At the G0W0 from r²SCAN level, CdZn4S5 (space group P3m1) shows a minimum direct G0W0 band gap (r2SCAN starting point) of 2.91 eV and an E_g,dir − E_g (G0W0 on r2SCAN) of 0.00 eV. In experiments on CdZn4S5 (alloy, F-43m), the band gap is 3.25 eV (film, 190 nm, optical absorption). At the G0W0 from r²SCAN level, TiAlRbO4 (space group #8) shows a minimum direct G0W0 band gap (r2SCAN starting point) of 7.01 eV and an E_g,dir − E_g (G0W0 on r2SCAN) of 0.03 eV. According to G0W0 from r²SCAN, double perovskite TaScBa2O6 has a minimum direct G0W0 band gap (r2SCAN starting point) of 5.21 eV and an E_g,dir − E_g (G0W0 on r2SCAN) of 0.00 eV. Experiment gives it a band gap of 4.66 eV (powder, diffuse reflectance). According to G0W0 from r²SCAN, Na3H(OH)2 (space group C2) has a minimum direct G0W0 band gap (r2SCAN starting point) of 8.02 eV and an E_g,dir − E_g (G0W0 on r2SCAN) of 0.35 eV. At the G0W0 from r²SCAN level, Cs2SiP2 (space group #72) shows a minimum direct G0W0 band gap (r2SCAN starting point) of 2.83 eV and an E_g,dir − E_g (G0W0 on r2SCAN) of 0.28 eV. According to G0W0 from r²SCAN, SrLiP (space group #129) (start: r²SCAN) has a minimum direct G0W0 band gap (r2SCAN starting point) of 1.94 eV and an E_g,dir − E_g (G0W0 on r2SCAN) of 0.00 eV. According to G0W0 from r²SCAN, BaSn2Te2S (space group Imm2) (start: r²SCAN) has a minimum direct G0W0 band gap (r2SCAN starting point) of 0.84 eV and an E_g,dir − E_g (G0W0 on r2SCAN) of 0.00 eV. According to G0W0 from r²SCAN, SnAsBr (space group #164) (start: r²SCAN) has a minimum direct G0W0 band gap (r2SCAN starting point) of 1.78 eV and an E_g,dir − E_g (G0W0 on r2SCAN) of 0.00 eV. At the G0W0 from r²SCAN level, ThH2Br2 (space group #164) (start: r²SCAN) shows a minimum direct G0W0 band gap (r2SCAN starting point) of 4.28 eV and an E_g,dir − E_g (G0W0 on r2SCAN) of 0.16 eV. At the G0W0 from r²SCAN level, PtSiS (space group P213) shows a minimum direct G0W0 band gap (r2SCAN starting point) of 2.21 eV and an E_g,dir − E_g (G0W0 on r2SCAN) of 0.24 eV. At the G0W0 from r²SCAN level, ClO2PF6 (space group #35) (start: r²SCAN) shows a minimum direct G0W0 band gap (r2SCAN starting point) of 6.35 eV and an E_g,dir − E_g (G0W0 on r2SCAN) of 0.01 eV. At the G0W0 from r²SCAN level, Na2BaSnS4 (space group I-42d) shows a minimum direct G0W0 band gap (r2SCAN starting point) of 3.61 eV and an E_g,dir − E_g (G0W0 on r2SCAN) of 0.00 eV. In the lab, it shows a band gap of 3.27 eV (tetragonal, single crystal). At the G0W0 from r²SCAN level, AlAgS2 (space group #156) (start: r²SCAN) shows a minimum direct G0W0 band gap (r2SCAN starting point) of 3.19 eV and an E_g,dir − E_g (G0W0 on r2SCAN) of 0.11 eV. Experiment gives AlAgS2 (I-42d) a band gap of 3.19 eV (single crystal, 300 K, thermoreflectance). At the G0W0 from r²SCAN level, Ta2ZnO6 (space group #146) shows a minimum direct G0W0 band gap (r2SCAN starting point) of 5.33 eV and an E_g,dir − E_g (G0W0 on r2SCAN) of 0.07 eV. Experiment gives Ta2ZnO6 (Pbcn) a band gap of 4.36 eV. According to G0W0 from r²SCAN, Na3SbS4 (space group I-43m) has a minimum direct G0W0 band gap (r2SCAN starting point) of 3.89 eV and an E_g,dir − E_g (G0W0 on r2SCAN) of 0.06 eV. At the G0W0 from r²SCAN level, ZnBr2 (space group I-42d) shows a minimum direct G0W0 band gap (r2SCAN starting point) of 5.76 eV and an E_g,dir − E_g (G0W0 on r2SCAN) of 0.00 eV. At the G0W0 from r²SCAN level, ScCa2P2F (space group #164) shows a minimum direct G0W0 band gap (r2SCAN starting point) of 1.60 eV and an E_g,dir − E_g (G0W0 on r2SCAN) of 0.35 eV. At the G0W0 from r²SCAN level, GaBr2O6Cl (space group #1) shows a minimum direct G0W0 band gap (r2SCAN starting point) of 5.22 eV and an E_g,dir − E_g (G0W0 on r2SCAN) of 0.40 eV. At the G0W0 from r²SCAN level, RhPS (space group #31) shows a minimum direct G0W0 band gap (r2SCAN starting point) of 1.63 eV and an E_g,dir − E_g (G0W0 on r2SCAN) of 0.40 eV. According to G0W0 from r²SCAN, hexagonal HgO (start: r²SCAN) has a minimum direct G0W0 band gap (r2SCAN starting point) of 2.66 eV and an E_g,dir − E_g (G0W0 on r2SCAN) of 0.13 eV. According to G0W0 from r²SCAN, Ca3C3Cl2 (space group #63) has a minimum direct G0W0 band gap (r2SCAN starting point) of 2.82 eV and an E_g,dir − E_g (G0W0 on r2SCAN) of 0.06 eV. At the G0W0 from r²SCAN level, Sn2SeS (space group #31) (start: r²SCAN) shows a minimum direct G0W0 band gap (r2SCAN starting point) of 1.50 eV and an E_g,dir − E_g (G0W0 on r2SCAN) of 0.42 eV. According to G0W0 from r²SCAN, olivine-type SnMg2Se4 (start: r²SCAN) has a minimum direct G0W0 band gap (r2SCAN starting point) of 2.89 eV and an E_g,dir − E_g (G0W0 on r2SCAN) of 0.00 eV. According to G0W0 from r²SCAN, NaOH (space group Cm) has a minimum direct G0W0 band gap (r2SCAN starting point) of 7.31 eV and an E_g,dir − E_g (G0W0 on r2SCAN) of 0.06 eV. According to G0W0 from r²SCAN, LaCaN2H (space group #160) has a minimum direct G0W0 band gap (r2SCAN starting point) of 2.83 eV and an E_g,dir − E_g (G0W0 on r2SCAN) of 0.10 eV. At the G0W0 from r²SCAN level, SnPbSr4 (space group #11) (start: r²SCAN) shows a minimum direct G0W0 band gap (r2SCAN starting point) of 0.71 eV and an E_g,dir − E_g (G0W0 on r2SCAN) of 0.00 eV. At the G0W0 from r²SCAN level, GaTeCl (space group #58) (start: r²SCAN) shows a minimum direct G0W0 band gap (r2SCAN starting point) of 3.63 eV and an E_g,dir − E_g (G0W0 on r2SCAN) of 0.09 eV. According to G0W0 from r²SCAN, TlCsSb2O4 (space group #5) (start: r²SCAN) has a minimum direct G0W0 band gap (r2SCAN starting point) of 4.17 eV and an E_g,dir − E_g (G0W0 on r2SCAN) of 0.43 eV. According to G0W0 from r²SCAN, LaBaON (space group #9) has a minimum direct G0W0 band gap (r2SCAN starting point) of 2.29 eV and an E_g,dir − E_g (G0W0 on r2SCAN) of 0.06 eV. According to G0W0 from r²SCAN, Al4CaSrAs4 (space group #164) has a minimum direct G0W0 band gap (r2SCAN starting point) of 1.88 eV and an E_g,dir − E_g (G0W0 on r2SCAN) of 0.88 eV. At the G0W0 from r²SCAN level, NbRbO3 (space group #160) (start: r²SCAN) shows a minimum direct G0W0 band gap (r2SCAN starting point) of 5.19 eV and an E_g,dir − E_g (G0W0 on r2SCAN) of 0.84 eV. According to G0W0 from r²SCAN, VNa3O4 (space group #31) has a minimum direct G0W0 band gap (r2SCAN starting point) of 7.09 eV and an E_g,dir − E_g (G0W0 on r2SCAN) of 0.05 eV.